DFT results

| crystal | space group | case | theory | remark | result | experimental value |
|---|---|---|---|---|---|---|
| rhombohedral HoInS4Tl2 | R-3m | - | r2SCAN+rVV10 | - | formation energy -1.22 eV/atom | - |
| rhombohedral Al10BZn6(0001) slab | R3m | slab: large | DFT (r2SCAN) | - | DFT-r2SCAN adsorption energy of atomic hydrogen -0.21 eV; DFT-r2SCAN adsorption energy of atomic nitrogen -2.01 eV; r2SCAN adsorption energy of H relative to that of N 1.80 eV | - |
| monoclinic CuLiS4SiZn | Pc | Cu-site Ni | the study of a defect (r2SCAN, along one configuration coordinate) | - | room-temperature linewidth of the acceptor emission band 0.31 eV; defect Huang-Rhys factor S 7.4 | - |
| orthorhombic CuKO3Rb4 | Immm | - | DFT (r2SCAN) | - | density ρ 3.77 g/cm3; E_compound − E_competing phases 39 meV atom⁻¹; cohesive energy of the solid 2.90 eV/atom | - |
| TlVO3 | P21/m | - | r2SCAN+U+rVV10 | - | formation energy -1.95 eV/atom | - |
| orthorhombic SiS (silicon(II) sulfide) | Pnma | spin-paired calculation | r2SCAN+rVV10 | - | formation energy -0.12 eV/atom | - |
| triclinic Ba3CuO32P8V4 | P1 | - | r2SCAN+U | - | G 40 GPa; elastic modulus 99 GPa | - |
| hexagonal SiW3Zr2 | P6_3/mmc | - | DFT (r2SCAN) | - | density ρ 11.94 g/cm3; E_compound − E_competing phases 127 meV atom⁻¹; cohesive energy of the solid 6.95 eV/atom; total density of states (TDOS) at EF 0.76 per eV per atom | - |
| PdGeTe3 | R-3m | - | hybrid DFT (HSE06) | - | theoretical bandgap 0.00 eV | - |
| rhombohedral CuO14Pb3Ru4 | R-3m | - | DFT (r2SCAN) | - | formation energy -1.15 eV/atom | - |
| triclinic Mn2O6ScTa | P1 | - | r2SCAN+U | - | K0 139 GPa | - |
| MgTe | Pnma | - | rev-vdW-DF2 | - | volume 33.5 Å³/atom | MgTe (P63mc): volume = 33.00 Å³/atom (diffraction) |
| rhombohedral F3La8O10 | R-3m | - | DFT (r2SCAN) | - | G 40 GPa; elastic modulus 106 GPa | - |
| Ba4Ta2Se9 | C2/c | neutral Ta vacancy, Ta-rich | DFT (r2SCAN) | - | formation energy E_f 4.49 eV | - |
| tetragonal CaCs2F4 | I4/mmm | - | DFT (r2SCAN) | - | formation energy -3.49 eV/atom | - |
| half-Heusler AsHfIr | F-43m | - | DFT (r2SCAN) | - | formation energy -1.00 eV/atom | - |
| monoclinic B9C2N9 | Cm | - | r2SCAN+rVV10 | - | net spin moment 0.00 μB per atom | - |
| Ba3GaO | Pm-3m | (100) surface | RPBE | on the Ba2O side of (100), next to Ba and Ga | Ea(N2(g) dissociative adsorption, RPBE) 0.92 eV; DFT-RPBE N2 dissociation barrier relative to the adsorbed molecule 1.51 eV; RPBE energy of the N2 dissociation transition state relative to the gas-phase molecule and clean surface 0.92 eV; RPBE dissociative adsorption energy of N2 (adjacent fragments) -0.63 eV | - |
| monoclinic N4TiZn2Zr | Pc | - | hybrid DFT (HSE06) | - | theoretical bandgap 3.64 eV | - |
| EuMg7Ga8Al8O32 | C2 | - | DFT (r2SCAN) | - | G 107 GPa; elastic modulus 272 GPa | - |
| rhombohedral Re3WZr2 | R-3 | - | DFT (r2SCAN) | - | G 75 GPa; elastic modulus 205 GPa | - |
| Chevrel-phase Mo3Se4 | - | neutral vacant Se site | DFT (r2SCAN) | - | change in net spin moment caused by a single vacancy 0.00 μB | - |
| Ni2GaSi3 | P-4m2 | - | DFT (r2SCAN) | - | volume 13.3 Å³/atom | - |
| orthorhombic Al2InN3 | Cmc2_1 | - | r2SCAN+rVV10 | - | volume 11.8 Å³/atom | - |
| Ni27MnO28 | C2/m | - | r2SCANh | - | volume 9.1 Å³/atom | - |
| TaAgAl | P4/nmm | - | DFT (r2SCAN) | - | formation energy -0.15 eV/atom | - |
| trigonal Bi2MgO6 (magnesium bismuthate) | P-31m | - | r2SCAN+rVV10 | - | theoretical smallest direct bandgap minus fundamental bandgap of an isolated layer 0.19 eV; ionisation energy of a free-standing layer 8.67 eV; vacuum potential step across an isolated monolayer 0.00 eV; theoretical bulk-to-monolayer band-gap widening 0.78 eV; net magnetic moment per unit area of a freestanding monolayer 0 μB per nm² | - |
| triclinic Ca17CuMo5O36Re | P1 | - | DFT (r2SCAN) | - | net spin moment 0.00 μB per atom | - |
| RbNa2PO4 | I-42m | - | DFT (r2SCAN) | - | net spin moment 0.00 μB per atom | - |
| trigonal Li5Se12Ta6 | P-31m | - | DFT (r2SCAN) | - | volume 18.8 Å³/atom | - |
| cubic MoO3 (molybdic anhydride) | Pa-3 | - | r2SCAN+U | - | theoretical bandgap 2.37 eV | MoO3 (orthorhombic alpha-MoO3, Pnma): band gap = 3.2 eV |
| cubic Mg5P6Sn3Te2 | I-43m | - | hybrid DFT (HSE06) | - | theoretical minimum direct band gap 1.81 eV; theoretical band gap including spin-orbit coupling 1.68 eV | - |